First-principles data

When ordered Ba$_{0.5}$Ca$_{0.5}$Sb$_{2}$ (Pm) (-1% biaxial strain in the (100) plane) is calculated with PET-OMAD-S (machine-learned potential), the strain energy E$_{s}$ is 1.230 meV per atom and the ⟨σ$_{∥}$⟩ (tension positive) is -0.615 GPa. We ran GLLB-SC on ordered Cd$_{0.5}$Zn$_{0.5}$S (P3m1) (+3% biaxial strain in the (0001) plane) and found that its theoretical min. direct gap is 2.513 eV. When Ni4AuAgSn4 (Pm) is calculated with DFT-r2SCAN (remark: doubtful: it includes the strain energy of another functional's geometry), the ΔE$_{f}$ is -0.13 eV/atom. When SnGeSSe (Pmc2$_{1}$) is calculated with DFT-PBE, the theoretical band gap E$_{g}$ is 0.78 eV. We ran WC on a two-dimensional crystal of VZrS$_{2}$Se$_{2}$ and found that its density of states N(E) averaged over approximately E$_{F}$ ± 0.2 eV is 0.508 states/eV per atom, its spin polarisation in the vicinity of the Fermi level is 72.71 % and its maximum local spin moment is 1.004 μB. When AuLiTe4 (P2/c) (on the lattice of AuAgTe4) is calculated with DFT-r2SCAN, the mean nearest-neighbour distance is 2.700 angstrom and the average distance from the Li site to its 6 nearest neighbors is 3.040 angstrom. When rhombohedral GeTe is calculated with DFT-PBE, the elastic constant C$_{33}$ is 36.13 GPa, the elastic constant C$_{44}$ is 26.11 GPa, the ν (Hill average) is 0.208, the polycrystalline longitudinal sound velocity is 3.333 km/s, the v$_{t}$ (polycrystal) is 2.024 km/s and the Debye characteristic temperature from elastic data is 218.2 K. Experiment gives it a Poisson's ratio of 0.27 (resonant ultrasound spectroscopy at room temperature), a longitudinal speed of sound of 3.3 km/s (polycrystal, resonant ultrasound spectroscopy), a transverse speed of sound of 1.959 km/s (rhombohedral, ceramic, 300 K, ultrasonic flaw detector) and a Debye temperature of 166 K (calorimetric, from liquid-helium-range heat capacity). When Ta$_{2}$WMo$_{3}$C$_{6}$ (Cm) (+1.5% uniaxial strain along [001]) is calculated with DFT-PBEsol, the density of states N(E) averaged over approximately E$_{F}$ ± 0.4 eV is 0.460 states/eV per atom. We ran DFT-PBE on ordered Zr$_{0.8}$Ti$_{0.2}$N (C2/m) (-1.5% biaxial strain in the (001) plane) and found that its a-axis lattice constant is 10.48 angstrom, its length of lattice vector b is 3.156 angstrom, its lattice parameter c is 7.910 angstrom, its D$_{calc}$ is 7.018 g/cc, its mean nearest-neighbour distance is 2.222 angstrom and its shortest bond length from Ti to its first coordination sphere is 2.189 angstrom. We ran DFT-PBE on a two-dimensional crystal of Sb$_{2}$SeTe$_{2}$ (-0.5% biaxial strain in its plane) (remark: without LO-TO splitting) and found that its highest phonon wavenumber at q = 0 (without LO–TO splitting) is 182 cm⁻¹. We ran DFT-PBEsol on ordered Cd$_{0.5}$Mg$_{0.5}$S (P3m1) and found that its ΔE$_{f}$ is -1.02 eV/atom. We ran PET-OMAD-S (machine-learned potential) on Cs$_{2}$HgGeCl$_{6}$ (Amm2) and found that its ΔE$_{f}$ is -1.32 eV/atom. When Li6MnCl8 (Fm-3m) is calculated with DFT-PBE, the Voigt–Reuss–Hill shear modulus is 16.47 GPa, the Hill-averaged Young's modulus is 41.40 GPa, the elastic constant C$_{11}$ is 44.59 GPa, the elastic constant C$_{12}$ is 20.22 GPa, the elastic constant C$_{44}$ is 20.16 GPa and the maximum local spin moment is 4.331 μB. When CoB (Pnma) is calculated with DFT-PBE (remark: doubtful), the density of states N(E) averaged over approximately E$_{F}$ ± 0.2 eV is 0.193 states/eV per atom. When ZnCl2 (I-42d) is calculated with DFT-PBE, the Voigt–Reuss–Hill shear modulus is 5.04 GPa, the Hill-averaged Young's modulus is 12.29 GPa, the elastic constant C$_{11}$ is 12.31 GPa, the elastic constant C$_{12}$ is 0.66 GPa and the elastic constant C$_{13}$ is 7.86 GPa. We ran DFT-PBEsol on VPtSi (F$\bar{4}$3m) and found that its D$_{calc}$ is 9.531 g/cc, its mean nearest-neighbour distance is 2.494 angstrom, its a-axis lattice constant is 5.759 angstrom and its average distance from the Pt site to its 8 nearest neighbors is 2.494 angstrom. We ran TPSS on Sr2BiTaO6 (Pmm2) (remark: doubtful) and found that its hole eff. mass (directional harmonic avg.) is 1.131 m₀. When body-centered cubic Sr is calculated with DFT-PBE, the a-axis lattice constant is 4.756 angstrom, the D$_{calc}$ is 2.705 g/cc and the mean nearest-neighbour distance is 4.119 angstrom. Experiment gives it a = 4.85 Å (γ, cI2) and a density of 2.52 g/cm³ (γ, bcc, high-temperature phase, actual measurement temperature unclear). When hcp Mg (P63/mmc) (+2% biaxial strain in the (0001) plane) is calculated with DFT-PBEsol, the a-axis lattice constant is 3.252 angstrom, the lattice parameter c is 5.058 angstrom, the D$_{calc}$ is 1.742 g/cc, the mean nearest-neighbour distance is 3.150 angstrom, the shortest bond length from Mg to its first coordination sphere is 3.150 angstrom and the d$_{max}$ from Mg to its first coordination shell is 3.252 angstrom. As measured, unstrained Mg (HCP, P63/mmc) has a density of 1.74 g/cm³ (298 K). As measured, unstrained Mg (hexagonal, P63/mmc) has a = 3.2, c = 5.2 Å (293 K). We ran DFT-PBEsol on B20 CoSi (P213) and found that its theoretical band gap E$_{g}$ is 0.00 eV. We ran PET-OMAD-S (machine-learned potential) on CsKPb2I6 (P4/mmm) and found that its average volume per atom is 48.5 Å3/atom. We ran DFT-PBE on BeCdNCl (P3m1) (at 5 GPa) and found that its average volume per atom is 16.4 Å3/atom. When Mg2HfTiO6 (Fm-3m) is calculated with MACE-MPA-0 (machine-learned potential), the minimum optical phonon frequency ω$_{min}$ at the Γ point (imaginary modes negative) is -300.2 cm⁻¹. When Li$_{2}$BiNbO$_{6}$ (R3) is calculated with PET-OMat-S (machine-learned potential), the minimum optical phonon frequency ω$_{min}$ at the Γ point (imaginary modes negative) is 142.6 cm⁻¹. We ran DFT-PBEsol on ordered Sr$_{0.5}$Ca$_{0.5}$F$_{2}$ (Fd$\bar{3}$m) and found that its energy relative to the R$\bar{3}$m ordering is 0.216 meV per atom. We ran GW (G0W0@PBE) on YScGaN$_{3}$ (P3m1) and found that its theoretical band gap E$_{g}$ is 1.53 eV. When CoAl$_{3}$ (Pm$\bar{3}$m) (-1.5% uniaxial strain along [111]) is calculated with DFT-PBEsol (remark: doubtful), the average strain perpendicular to the loading direction is 0.399 %. When Ge$_{2}$BiSbS$_{5}$ (Cm) is calculated with mBJ (remark: doubtful), the m$_{e}$* is 0.19 m₀. We ran DFT (LDA) on CoP$_{4}$ (Immm) (remark: doubtful: it includes the strain energy of another functional's geometry) and found that its ΔE$_{f}$ is -0.05 eV/atom. We ran DFT-PBEsol on V$_{2}$O$_{5}$ (Pmm2) and found that its ΔE$_{f}$ is -2.20 eV/atom. In experiments on V2O5 (orthorhombic, Pmmn), the formation enthalpy is -1551 kJ/mol (298 K). When ordered In$_{0.5}$Ga$_{0.5}$P (P$\bar{4}$m2) is calculated with SevenNet-l3i5 (machine-learned potential), the ΔE$_{f}$ is -0.30 eV/atom. When antifluorite Be$_{2}$C is calculated with GW (G0W0@PBE), the theoretical min. direct gap is 5.311 eV.